DFT results

Compound & Symmetry & Case & Method & Remark & Result & experiment \\
\hline
In4Se3S & C2/m & sheet, 1 layer & PBE+D3(BJ) & doubtful & ionisation energy 6.05 eV & - \\
A7 antimony & - & - & PBEsol & - & volume 29.8 A^3/atom & volume = 30.21 Å³/atom (299 K, diffraction) \\
Hf$_6$Al$_2$CN & C2/m & - & r2SCAN & - & unit-cell edge length a 11.40 angstrom; unit-cell edge length b 3.331 angstrom; cell parameter along the c axis 8.930 angstrom & - \\
PtPdTe4 & P21/c & (001) surface, 10.0 Å film & PBEsol & - & surface energy γ 0.43 J m⁻² & - \\